We ran DFT-HSE06 on YSb3Te6 (space group R3m, rhombohedral) and found that its theoretical least direct gap is 0.73 eV and its theoretical band gap with spin-orbit coupling is 0.26 eV. We ran HSE06+D3 on Ca4HfN4 (calcium hafnium nitride) (space group P-1, triclinic) and found that its theoretical least direct gap is 2.37 eV, its density is 4.51 g/cm³ and its energy above competing phases is 13 meV/atom. When Cu8Fe2O5(PO4)4 (space group C2, monoclinic) is calculated with r²SCAN+U, the theoretical least direct gap is 1.39 eV. We ran DFT-HSE06 on orthorhombic BiTaO4 and found that its theoretical least direct gap is 4.49 eV. Measurements on BiTaO4 (P-1) find a band gap of 3.06 eV (powder, UV-vis diffuse reflectance).